Simulation summary

crystal; space group; system; experimental value; theory; remark; result
cubic Cl6CuDyTl2; Fm-3m; -; -; DFT (PBEsol); -; "density 5.490 g/cm³; mean distance to the nearest neighbour 2.678 Å; lattice constant a 10.08 Å; mean distance from the Tl site to its 12 nearest neighbours 3.566 Å"
monoclinic HfNi2PtSi4; Pm; -; -; DFT (r2SCAN); -; "density 8.697 g/cm³; mean distance to the nearest neighbour 2.354 Å; lattice constant a 5.058 Å; lattice constant b 3.508 Å; lattice constant c 6.701 Å; β of the conventional cell 104.4 °"
ReRu; R-3m; -; -; DFT (PBE); -; "density 16.59 g/cm³; mean distance to the nearest neighbour 2.727 Å; lattice constant a 2.731 Å; lattice constant c 13.35 Å; shortest distance from Ru to another atom 2.727 Å"
3C-silicon carbide; F-43m; -; density = 3.2 g/cm³ (cubic, 298 K), a = 4.348 Å (cubic); DFT (r2SCAN); -; "density 3.221 g/cm³; mean distance to the nearest neighbour 1.886 Å; lattice constant a 4.356 Å; shortest distance from Si to another atom 1.886 Å"
orthorhombic titanium orthosilicate; Pmma; -; -; DFT (PBE); -; "density 1.863 g/cm³; mean distance to the nearest neighbour 1.687 Å; lattice constant a 5.480 Å; lattice constant b 5.676 Å; lattice constant c 8.019 Å; mean distance from the Ti site to its 4 nearest neighbours 1.807 Å"
zinc-blende boron nitride; -; -; density = 3.47 g/cm³ (zinc blende (c-BN)), a = 3.62 Å (zincblende, 298 K); DFT (PBEsol); -; "density 3.510 g/cm³; mean distance to the nearest neighbour 1.562 Å; lattice constant a 3.608 Å; mean distance from the N site to its 4 nearest neighbours 1.562 Å"
tetragonal ordered Hf0.5Ti0.5O2; P-4m2; -; Hf0.5Ti0.5O2 (Pbcn): density = 7.21 g/cm³; DFT (PBE); -; "density 7.515 g/cm³; mean distance to the nearest neighbour 1.985 Å; lattice constant a 3.501 Å; lattice constant c 5.234 Å; mean distance from the Ti site to its 4 nearest neighbours 1.961 Å"
tetragonal CaO6SrZr2; P4mm; -; -; DFT (r2SCAN); -; "density 4.718 g/cm³; mean distance to the nearest neighbour 2.134 Å; lattice constant a 4.100 Å; lattice constant c 8.504 Å; mean distance from the Zr site to its 6 nearest neighbours 2.089 Å"
MgZnO2; R-3m; -; -; DFT (PBE); -; "density 5.108 g/cm³; mean distance to the nearest neighbour 2.134 Å"
hexagonal C3NbTa2; P-6; -; -; DFT (PBEsol); -; "density 11.40 g/cm³; mean distance to the nearest neighbour 2.156 Å; lattice constant a 5.242 Å; lattice constant c 3.003 Å; mean distance from the C site to its 5 nearest neighbours 2.176 Å"
Mg2Co3Pd3C2; P-4m2; -; -; DFT (PBEsol); -; "density 7.793 g/cm³; mean distance to the nearest neighbour 2.097 Å; lattice constant a 3.924 Å; lattice constant c 7.871 Å; mean distance from the Pd site to its 2 nearest neighbours 1.997 Å"
tetragonal O6Sr2TiZr; P4/mmm; -; -; DFT (PBEsol); -; "density 5.245 g/cm³; mean distance to the nearest neighbour 2.131 Å; lattice constant a 4.031 Å; lattice constant c 7.994 Å; mean distance from the Sr site to its 12 nearest neighbours 2.843 Å"
hexagonal BInN2; P-6m2; -; -; rev-vdW-DF2; -; "density 4.184 g/cm³; mean distance to the nearest neighbour 1.869 Å; lattice constant a 3.238 Å; lattice constant c 6.717 Å; mean distance from the In site to its 3 nearest neighbours 1.869 Å"
AlB2Sb2P; P3m1; -; -; DFT (PBEsol); -; "density 4.963 g/cm³; mean distance to the nearest neighbour 2.266 Å; lattice constant a 3.407 Å; lattice constant c 21.50 Å; mean distance from the Sb site to its first shell of neighbours 2.503 Å"
ZrRuN2; P-3m1; -; -; DFT (PBE); -; "density 8.184 g/cm³; mean distance to the nearest neighbour 2.214 Å; lattice constant a 3.056 Å; lattice constant c 5.525 Å; mean distance from the Ru site to its 6 nearest neighbours 2.186 Å"
orthorhombic Cu3F8Zn; Cmmm; -; -; DFT (PBEsol); -; "density 4.993 g/cm³; mean distance to the nearest neighbour 2.003 Å; lattice constant a 6.585 Å; lattice constant b 6.613 Å; lattice constant c 6.232 Å; mean distance from the Cu site to its 6 nearest neighbours 2.012 Å"
tetragonal AlCo2Cu; P4/mmm; -; -; DFT (PBE); -; "density 7.513 g/cm³; mean distance to the nearest neighbour 2.463 Å; lattice constant a 2.864 Å; lattice constant c 5.617 Å; mean distance from the Co site to its 12 nearest neighbours 2.588 Å"
NiAs2O6; P-31m; -; a = 4.758, c = 4.435 Å (neutron powder diffraction); DFT (PBE); -; "density 5.536 g/cm³; mean distance to the nearest neighbour 1.893 Å; lattice constant a 4.851 Å; lattice constant c 4.482 Å; mean distance from the Ni site to its 6 nearest neighbours 2.130 Å"
PbSrHfSnO6; P4/mmm; -; -; DFT (PBEsol); -; "density 8.376 g/cm³; mean distance to the nearest neighbour 2.205 Å; lattice constant a 4.092 Å; lattice constant c 16.29 Å; mean distance from the Hf site to its 6 nearest neighbours 2.047 Å"
cubic yttrium oxide; -; -1% (001) biaxial strain; unstrained Y2O3 (cubic, Ia-3): density = 5.03 g/cm³ (theoretical density); DFT (PBE); -; "density 5.006 g/cm³; mean distance to the nearest neighbour 2.253 Å; shortest distance from O to its first shell of neighbours 2.248 Å; longest distance from O to its first shell of neighbours 2.344 Å; strain normal to the (001) plane 0.979 %"
tetragonal GeMn6Pb; P4/mmm; -; -; DFT (PBE); not the ground state; "density 9.137 g/cm³; mean distance to the nearest neighbour 2.620 Å; lattice constant a 5.519 Å; lattice constant c 3.636 Å; mean distance from the Pb site to its 12 nearest neighbours 2.764 Å"
trigonal BiGaLi2O4; P-3m1; -; -; DFT (r2SCAN); -; "density 5.412 g/cm³; mean distance to the nearest neighbour 1.886 Å; lattice constant a 3.278 Å; lattice constant c 11.75 Å; mean distance from the Li site to its 2 nearest neighbours 1.774 Å"
orthorhombic Al2Ta; Cmmm; -; -; DFT (PBEsol); -; "density 8.221 g/cm³; mean distance to the nearest neighbour 2.720 Å; lattice constant a 3.903 Å; lattice constant b 12.25 Å; lattice constant c 3.970 Å; mean distance from the Ta site to its 12 nearest neighbours 2.830 Å"
orthorhombic ClHOSn; Pmm2; -; -; DFT (PBE); -; "density 3.905 g/cm³; mean distance to the nearest neighbour 1.812 Å; lattice constant a 3.518 Å; lattice constant b 3.844 Å; lattice constant c 5.383 Å; mean distance from the Sn site to its 6 nearest neighbours 2.687 Å"